{"compound": "C10H6B2F4N4", "space_group": "C2/m, monoclinic", "system": "at 2 GPa", "method": "rMS-RPBEl", "electron effective mass [m0]": 3.38}
{"compound": "V4CdO10", "space_group": "Amm2, orthorhombic", "system": "+1.5% [001] uniaxial strain, lateral dimensions fixed", "method": "DFT-PBEsol", "N(E) within ~0.4 eV of EF [states/eV per atom]": 0.243, "electron spin polarization in an energy window around EF [%]": 83.68, "maximum atom-resolved spin moment [μ_B]": 0.544, "strain energy [meV per atom]": 0.580, "axial stress under uniaxial loading (tensile positive) [GPa]": 0.881}
{"compound": "Ga2SiSe", "space_group": "Aem2, orthorhombic", "method": "vdW-DF-cx", "ΔE vs. I-42d order [meV per atom]": 21.68}
{"compound": "MnIr2Al3", "space_group": "P4/mmm, tetragonal", "system": "-3.6% (110) biaxial strain, out-of-plane dimension fixed", "method": "rMS-RPBEl", "net magnetization [μB/atom]": 0.26}
{"compound": "LuPd4", "space_group": "I4/m", "method": "BEEF-vdW", "E_form [eV atom⁻¹]": -0.67}
{"compound": "BaMoS4", "space_group": "I41/a, tetragonal", "method": "optPBE-vdW", "hole effective mass mh* harmonically averaged over directions [m0]": 1.323}
{"compound": "ZnTiN2", "space_group": "I41/amd", "method": "DFT-r2SCAN", "589 nm reflectivity [%]": 46.13, "index of refraction n for 589 nm light": 4.887, "589 nm extinction coefficient": 1.277, "index of refraction n for 193 nm light": 2.253, "193 nm extinction coefficient": 1.885}
{"compound": "MnFePdNi5", "space_group": "Amm2, orthorhombic", "method": "DFT (LDA)", "N(E) within ~0.2 eV of EF [states/eV per atom]": 0.820, "electron spin polarization in an energy window around EF [%]": -31.24, "maximum atom-resolved spin moment [μ_B]": 3.259}
{"compound": "VCu3", "space_group": "Pm-3m, cubic", "method": "SOGGA", "bulk modulus K [GPa]": 157}
{"compound": "Hg2Zn2Se3Te", "space_group": "C2, monoclinic", "method": "PET-OMAD-S (machine-learned potential)", "bulk modulus K [GPa]": 53}
{"compound": "TaRuCo2", "space_group": "P4/mmm", "system": "+1.2% uniaxial strain along [100]", "method": "DFT-PBEsol", "softest optical mode frequency at q = 0 (negative if unstable) [cm-1]": 141.5}
{"compound": "GaBr2I", "space_group": "C2/m", "system": "at 6 GPa", "method": "PET-OMat-S+D3(BJ) (machine-learned potential)", "volume per atom [Å^3/atom]": 27.9}
{"compound": "Li2SnBr6", "space_group": "P-31m, trigonal", "method": "r²SCAN+D3(BJ)", "volume per atom [Å^3/atom]": 27.0}
{"compound": "Mg3Zn3Se5Te", "space_group": "P3m1, trigonal", "method": "DFT-HSE06", "calculated band gap [eV]": 1.69}
{"compound": "MoGe2", "space_group": "P6222, hexagonal", "method": "DFT-r2SCAN", "E_form [eV atom⁻¹]": -0.06}
{"compound": "Cu4Si", "space_group": "I4/m, tetragonal", "method": "DFT-PBEsol", "softest optical mode frequency at q = 0 (negative if unstable) [cm-1]": 132.2}
{"compound": "LiAgCrO4", "space_group": "I-4, tetragonal", "system": "+1.2% uniaxial strain parallel to [001]", "method": "WC", "calculated direct gap Eg,dir [eV]": 1.711}
{"compound": "Ag7Cu", "space_group": "C2/m", "method": "HISS", "calculated band gap [eV]": 0.00}
{"compound": "C6H6N4O2", "space_group": "P-1, triclinic", "system": "(001) in-plane biaxial strain of +1.5%", "method": "HISS", "remark": "doubtful", "hole effective mass mh* harmonically averaged over directions [m0]": 4.661}
{"compound": "Pt3ZnSb2", "space_group": "Cmcm", "method": "DFT-r2SCAN", "N(E) within ~0.4 eV of EF [states/eV per atom]": 0.372}
{"compound": "La2Zr2O7 pyrochlore", "system": "(001) in-plane biaxial strain of -2%", "method": "DFT-HSE06", "mass per unit volume [g/cm³]": 6.214, "mean distance to the closest neighbouring atom [angstrom]": 2.147, "shortest O nearest-neighbour distance [angstrom]": 2.075, "longest center-to-vertex distance in the O coordination polyhedron [angstrom]": 2.316, "out-of-plane strain normal to (001) [%]": 1.601, "expt.": "unstrained La2Zr2O7 (pyrochlore, Fd-3m): density = 6.05 g/cm³ (ceramic, theoretical X-ray density, XRD lattice constant)"}
{"compound": "CdZn4O5", "space_group": "Immm", "system": "+4.5% uniaxial strain along [010]", "method": "DFT-PBEsol", "volume per atom [Å^3/atom]": 10.6}
{"compound": "Mn3FeNi4", "space_group": "P4/mmm, tetragonal", "method": "DFT-r2SCAN", "volume per atom [Å^3/atom]": 12.2}
{"compound": "Ta3W2Si3", "space_group": "Imm2, orthorhombic", "method": "DFT-r2SCAN", "E_form [eV atom⁻¹]": -0.03}
{"compound": "MnSn2TaO8", "space_group": "Cmm2, orthorhombic", "method": "DFT-HSE06", "maximum atom-resolved spin moment [μ_B]": 3.557}
{"compound": "YWN3", "space_group": "C2/c, monoclinic", "system": "at 7.5 GPa", "method": "DFT-HSE06", "longest center-to-vertex distance in the W coordination polyhedron [angstrom]": 1.912, "volumetric change [%]": -10.47}
{"compound": "LuMn2Sn2", "space_group": "I4/mmm", "method": "PET-OMat-S (machine-learned potential)", "remark": "not the ground state", "C44 [GPa]": 34.11, "Hill-averaged Poisson ratio": 0.342}
{"compound": "V3Se4", "space_group": "P-1, triclinic", "system": "+1.5% uniaxial strain parallel to [100]", "method": "DFT-r2SCAN", "calculated band gap [eV]": 0.00}
{"compound": "zinc-blende MnTe", "system": "(111) in-plane biaxial strain of -1.5%", "method": "DFT (LDA)", "volume per atom [Å^3/atom]": 27.6, "expt.": "unstrained MnTe (P63/mmc): volume = 26.62 Å³/atom (diffraction)"}
{"compound": "Ta2Cd", "space_group": "Fmmm", "method": "SG4", "volume per atom [Å^3/atom]": 18.3}
{"compound": "MgZn6S7", "space_group": "R3m, rhombohedral", "method": "DFT-HSE06", "onset of the high-absorption region (α ≥ 10/μm) [eV]": 4.626, "589 nm reflectivity [%]": 15.67, "index of refraction n for 589 nm light": 2.310, "589 nm extinction coefficient": 0.000, "index of refraction n for 193 nm light": 3.164, "193 nm extinction coefficient": 0.855}
{"compound": "Ga2AlN3", "space_group": "P3m1, trigonal", "system": "+2% (0001) biaxial strain, out-of-plane dimension fixed", "method": "GW (G0W0 from HSE06)", "calculated direct gap Eg,dir [eV]": 4.122, "expt.": "Ga2AlN3 (alloy, P63mc): band gap = 4.09 eV (film, photoluminescence peak)"}